{"formula": "triclinic Al₂Cl₈Hg₇", "sg": "P-1", "xc": "r²SCAN+D4", "formation enthalpy [eV/atom]": -1.0}
{"formula": "trigonal Br₆CdTh", "sg": "P-31c", "xc": "r²SCAN+D4", "cell volume per atom [Å³/atom]": 35}
{"formula": "SrNiSnH2", "sg": "P63/mmc", "xc": "DFT (r2SCAN)", "largest atomic magnetic moment [Bohr magnetons]": 0.13, "volume magnetization μ_0M [T]": 0.07, "absolute DOS spin polarization at E_F [%]": 39}
{"formula": "tetragonal copper manganite", "sg": "I4₁/a", "xc": "r²SCAN+U", "total magnetic moment per atom [μ_B/atom]": 1.0}
{"formula": "orthorhombic Ba₃HfO₉Re₂", "sg": "Cmmm", "xc": "DFT (r2SCAN)", "total magnetic moment per atom [μ_B/atom]": 0.0}
{"formula": "monoclinic B₃LuO₆", "sg": "Cc", "xc": "DFT (PBE)", "formation enthalpy [eV/atom]": -2.6}
{"formula": "rhombohedral BKO₄Si", "sg": "R3", "xc": "DFT (r2SCAN)", "calculated band gap [eV]": 5.9}
{"formula": "RbMgP", "sg": "P4/nmm", "xc": "DFT (PBE)", "calculated minimum vertical gap between the valence and conduction bands [eV]": 1.50}
{"formula": "cubic Ca₃NTl", "sg": "Pm-3m", "xc": "DFT (r2SCAN)", "G [GPa]": 37.5, "Young's modulus [GPa]": 91}
{"formula": "Au2Ga2Bi", "sg": "P63/mmc", "xc": "DFT (r2SCAN)", "total magnetic moment per atom [μ_B/atom]": 0.0}
{"formula": "cubic AuHfMn₂", "sg": "Fm-3m", "xc": "DFT (r2SCAN)", "theoretical density [g cm⁻³]": 12.30, "E_compound − E_competing phases [meV atom⁻¹]": 250, "cohesive energy of the solid [eV/atom]": 4.16, "D(E_F) [per eV per atom]": 0.97}
{"formula": "trigonal LiO₆RbSb₂", "sg": "P-31m", "xc": "hybrid DFT (HSE06)", "cell volume per atom [Å³/atom]": 16}
{"formula": "hexagonal rubidium selenide", "sg": "P-62m", "case": "gap: HSE06, wavelength: 589, thickness: 500", "xc": "r²SCAN+rVV10 with independent particles and HSE06's gap, at 589 nm", "real part of the refractive index at 589 nm (provided the direct gap exceeds the photon energy)": 2.02, "refractive-index anisotropy Δn at 589 nm (when below the direct energy gap)": 0.015}
{"formula": "rhombohedral Cr₃Li₂O₈Sn", "sg": "R-3m", "xc": "DFT (r2SCAN)", "formation enthalpy [eV/atom]": -2.2}
{"formula": "orthorhombic BaDy₂NiO₅", "sg": "Pnma", "xc": "r²SCAN+U", "formation enthalpy [eV/atom]": -3.2}
{"formula": "CsTlTe2", "sg": "I-4m2", "xc": "r²SCAN+rVV10", "K_0 [GPa]": 23}
{"formula": "Ba2MgTeO6", "sg": "Fm-3m", "xc": "HSEsol", "calculated band gap [eV]": 4.3}
{"formula": "tetragonal copper iron tin sulfide", "sg": "I-42m", "xc": "DFT (PBE)", "cell volume per atom [Å³/atom]": 20, "measured": "volume 19.91 Å³/atom (diffraction)"}
{"formula": "monoclinic CuF₅Ni", "sg": "Cc", "xc": "r²SCAN+U", "theoretical density [g cm⁻³]": 4.74, "E_compound − E_competing phases [meV atom⁻¹]": 57}
{"formula": "orthorhombic InMnNaS₃", "sg": "Cmcm", "xc": "DFT (r2SCAN)", "formation enthalpy [eV/atom]": -1.0}
{"formula": "Rb3Mn2F9", "sg": "Cm", "xc": "r²SCAN+U+rVV10", "remark": "the magnetic order is undecided", "largest atomic magnetic moment [Bohr magnetons]": 3.21, "volume magnetization μ_0M [T]": 0.41, "energy by which FM order is favored over the best competing order [meV per magnetic atom]": 0.0}
{"formula": "orthorhombic MgSe₃Th", "sg": "Pnma", "xc": "r²SCAN+rVV10", "theoretical density [g cm⁻³]": 6.75, "E_compound − E_competing phases [meV atom⁻¹]": 25, "cohesive energy of the solid [eV/atom]": 5.05}
{"formula": "orthorhombic barium sulphide", "sg": "Cmcm", "xc": "r²SCAN+rVV10", "theoretical density [g cm⁻³]": 4.68, "E_compound − E_competing phases [meV atom⁻¹]": 119, "cohesive energy of the solid [eV/atom]": 4.98, "measured": "BaS (Fm-3m): density 4.25 g/cm³ (given as specific gravity), cohesive energy 4.7 eV per atom (from formation heats)"}
{"formula": "tetragonal Mn₁₃Na₁₀P₁₂", "sg": "P-4m2", "xc": "DFT (r2SCAN)", "remark": "the magnetic order is undecided", "total magnetic moment per atom [μ_B/atom]": 0.1}
{"formula": "orthorhombic LiNa₅O₃", "sg": "Cmme", "xc": "DFT (PBE)", "total magnetic moment per atom [μ_B/atom]": 0.0}
{"formula": "monoclinic P₇Ti₄", "sg": "Pm", "xc": "DFT (r2SCAN)", "cell volume per atom [Å³/atom]": 15}
{"formula": "hexagonal CsFrTe", "sg": "P-62m", "xc": "r²SCAN+rVV10", "cell volume per atom [Å³/atom]": 52}
{"formula": "trigonal ClHO₃Si₂", "sg": "P3", "xc": "optB86b-vdW", "cell volume per atom [Å³/atom]": 18}
{"formula": "monoclinic NiPt₃", "sg": "C2/m", "xc": "DFT (PBEsol)", "largest atomic magnetic moment [Bohr magnetons]": 0.61, "volume magnetization μ_0M [T]": 0.26, "absolute DOS spin polarization at E_F [%]": 23, "energy by which FM order is favored over the best competing order [meV per magnetic atom]": 14}
{"formula": "MnVF6", "sg": "R-3", "xc": "DFT (r2SCAN)", "largest atomic magnetic moment [Bohr magnetons]": 4.03, "energy by which FM order is favored over the best competing order [meV per magnetic atom]": 6}
{"formula": "tetragonal BaF₄Pd", "sg": "I4/mcm", "xc": "r²SCAN+rVV10", "theoretical density [g cm⁻³]": 5.20, "E_compound − E_competing phases [meV atom⁻¹]": -2, "cohesive energy of the solid [eV/atom]": 4.54, "measured": "density 5.16 g/cm³ (KBrF4 type, X-ray)"}
{"formula": "Ca7Ru3", "sg": "P63mc", "xc": "DFT (PBEsol)", "formation enthalpy [eV/atom]": 0.3}